Mo2In3Sb in Fmm2, orthorhombic by PBEsol → average volume per atom 20.7 Å^3/atom
HfZr2TiO8 in P-42m, tetragonal by PBEsol → total (electronic + ionic) dielectric constant 31.3
SnPtGe in F-43m, cubic by SOGGA → calculated electronic band gap 0.00 eV
WHfS2Se2 in R3m, rhombohedral by r2SCAN+rVV10 → average volume per atom 21.2 Å^3/atom
Ga2AlNAs2 in Cm by WC → calculated electronic band gap 0.00 eV
InGaZnO4 in R3m, rhombohedral, uniaxial strain ∥ [11-20]: -4.5% by LC-ωPBE → average volume per atom 11.3 Å^3/atom
VMoSi4 in C2/m, monoclinic, in the TaMoSi4 lattice by r2SCAN+D3(BJ)-ATM → DOS within ~0.2 eV of E_F 0.357 states/eV per atom
ZnSe in R3m, rhombohedral by PBEsol → average volume per atom 22.4 Å^3/atom; vs measured: ZnSe (F-43m): volume = 22.55 Å³/atom (diffraction)